## decomposition of HCOOH* to HCOO* + H* over Rh(111) in the presence of coadsorbed cyclopentadienyl (Cp) at 1.9 nm⁻², lateral cell area: 1.57 nm²
harmonic transition-state theory on r2SCAN+rVV10//rev-vdW-DF2 results
remark: the same calculation in rev-vdW-DF2 missed its lab check on clean surfaces' barriers; the slab's lower magnetic state isn't used
common logarithm of the rate constant of the back reaction in s⁻¹ per site, at 300 °C and unit coverages: 4.0

## gas-phase dissociative electron attachment e⁻ + InHMe2 → InMe2⁻ + H
PBE0-D3(BJ)//ωB97X-D3(BJ) results
remark: not checked against measurements
0 K thermochemical threshold energy: 1.73 eV

## N at the asymmetric 52.2° grain boundary (3 -4 0)/(2 -11 10) (Σ75) in fcc Cu, lowest arrangement found, 8.34 solute atoms per nm²
PBEsol + Landauer transport results
remark: the same calculation in r2SCAN missed its lab check on pure metals' clean boundaries; the solute changed the boundary's structure; a lower structure may exist
change in specific resistance relative to the clean grain boundary: 0.842 fΩ m²
Sharvin-corrected specific resistance: 1.04 fΩ m²
mean electron reflectivity: 54.8 %
ballistic Landauer conductance per unit area: 0.5283 ×10¹⁵ S/m²

## bare GaN(10-10), C atom (bonded to 3 H and C) of intact adsorbed EtOH, coverage 1.01 per nm²
r2SCAN on r2SCAN+rVV10 geometries results
remark: at best metastable, as a reacted form is lower
Bader effective charge of carbon in the ground state: 0.04 e
Bader charge of C with the core hole (hole charge included): -1.11 e
gain in QTAIM electron population of the adsorbate due to the core hole (exaggerates the charge transfer): 0.13

## bilayer of MoSSe (Se-Mo-S from the bottom) on MoSe2 sliding from AbA BcB to AbA CaC stacking, anion positions in capital letters, lowest plane first, strained to remove the lattice mismatch
r2SCAN+rVV10 results
remark: not checked against measurements
lattice constant a: 3.267 Å
biaxial strain in the MoSe2 layer: -1.06 %
biaxial strain of the MoSSe (Se-Mo-S from the bottom) layer: 0.98 %
magnitude of the electrostatic potential step across a lone MoSSe layer on this lattice: 0.733 V
change in the electrostatic potential jump, upper minus lower vacuum: 84.7 mV
magnitude of ΔP_2D/2 on switching (out-of-plane dipole per unit area): 0.375 pC/m

## adsorbed CHCC on Co(0001)
optB88-vdW//rev-vdW-DF2 results
remark: the same calculation in rev-vdW-DF2 missed its lab check
formation energy referenced to gas-phase CH4 and H2: 4.39 eV

## epsilon-Au3In, a < c < b
r²SCAN results
lattice constant a: 4.731 Å
unit cell dimension b: 5.988 Å
unit cell dimension c: 5.192 Å
expt.: a = 4.746, b = 5.864, c = 5.168 Å (diffraction, on the paper's own axes)

## the aqueous cleavage of the Hf-O bond of Hf(OH)3-OAl(OH)2(H2O) (a cluster model of doped or mixed HfO2) by HCl, 3 further explicit waters, etchant at 1 mol/L, its parts already together, a path on which the metal first binds the new group
ωB97M-V/SMD//B3LYP-D4 results
remark: this method missed its lab check; the metal has fewer neighbors than in many solids, so may react far more easily than its film; the metal may hold too few waters; ωB97M-V's barriers on metals are below measured ones; forms with a further bridge, which can be much lower, were left out
Gibbs energy of activation at 25 °C taken as the largest increase from the reactants or any preceding minimum: 56.5 kJ/mol
log10 of the reaction rate per bond in 1/s from the Eyring equation at 25 °C with the preassociated etchant complex at 1 M: 2.9

## SiH4 adsorbed at the bare (001) face of monoclinic ZrO2, molecular adsorption, coverage 0.93 nm⁻²
r2SCAN+rVV10 results
remark: the surface is metastable, as it has a lower form; at best metastable, as a reacted form is lower in r2SCAN+rVV10; a bond of the surface opens
closest bonding distance of adsorbate Si to surface Zr: 2.97 Å
closest bonding distance of adsorbate H to surface Zr: 2.08 Å
closest bonding distance of adsorbate Si to surface O: 1.67 Å
largest change in Si-H bond length on adsorption: 0.153 Å

## the reaction Mo((CH3)3CN)* → Mo* + (CH3)3CN* on Si-terminated tetragonal MoSi2(112)
r2SCAN+rVV10//rev-vdW-DF2 results
remark: this method puts whole depositions too far uphill
ΔE_r (each adsorbed species calculated separately): 0.32 eV

## low-density a-InGaZnO4 (ρ = 5.24 g/cm³), O atom (bonded to 1 Ga and 2 Zn; 3.48 Å from the defect) at an O vacancy (charge +2; the missing O was bonded to 1 In and 3 Zn; nearest metals In at 2.2 Å, Zn at 2.3 Å, Zn at 2.4 Å, Zn at 2.5 Å and Ga at 3.6 Å)
r²SCAN results
remark: such values missed their lab check; a learned potential made the glass; includes a lasting rearrangement of the glass
¹⁷O NMR quadrupolar coupling parameter C_Q: 4.80 MHz
electric field gradient asymmetry parameter: 0.39

## one Al atom on free-standing pristine graphene, at 4% biaxial tension
rev-vdW-DF2 on r2SCAN+rVV10 geometries results
remark: not checked against measurements
permeation barrier across the sheet, referenced to the landing site: 7.47 eV

## interstitial O in amorphous In-Ga oxide (In:Ga = 1:2), at a site where it rests at charge 0 as a peroxide ion, with O bonded to Ga at 1.91 Å, Ga at 1.94 Å, and O bonded to Ga at 1.99 Å, Ga at 2.03 Å
HISS results
remark: a learned potential made the glass; not checked against measurements, and a related check on crystals missed; a single hole may be bound too weakly; one site in one model
(0/−) charge transition level below the CBM: 0.88 eV
(−/2−) charge transition level below the CBM: 1.93 eV
(0/−) charge transition level above the VBM: 3.08 eV
(−/2−) charge transition level above the VBM: 2.02 eV

## amorphous SiO2 surface bearing 4.1 OH groups per nm², reaction O-H* + Ru(EtCp)2 → O-Ru(EtCp)* + EtCpH (Ru(EtCp)2 = bis(ethylcyclopentadienyl)ruthenium) at a full inhibitor layer of dichlorodimethylsilane (bound by SiMe2Cl2 + H* → SiC2H6Cl* + HCl; 2.8 per nm²), 1.45 nm² supercell, gas pressure 10 Pa
transition-state theory on ωB97M-V//r2SCAN+rVV10 results
remark: not checked against measurements; one patch of a glass that a learned potential made; the slab has a lower form; with estimated vibrations
lg(r_net / s⁻¹) per site, competing pathways excluded, T = 150 °C: -25.0
lg(r_net / s⁻¹) per site, competing pathways excluded, T = 250 °C: -20.9
lg(r_net / s⁻¹) per site, competing pathways excluded, T = 350 °C: -18.0

## gas-phase electron–GaH(NH2) collision process yielding the Ga(NH2)⁺ fragment ion, a neutral H atom and 2 free electrons
ωB97M-V//ωB97X-D3(BJ) results
remark: not checked against measurements
0 K thermochemical threshold energy: 9.74 eV

## intermediate of the gas-phase reaction HN(CH3)2 + Si(OCH3)(OSiH3)3 → CH3OH + Si(OSiH3)3(N(CH3)2), singlet, whose only reacting bonds are the old H-N and the new Si-N; second reactant: a molecular model of a methoxy group; surface modeled: silica
r2SCAN-D4//ωB97X-D3(BJ) results
remark: not checked against measurements
relative enthalpy ΔH at 298 K (isolated reactants taken as zero): 66.6 kJ/mol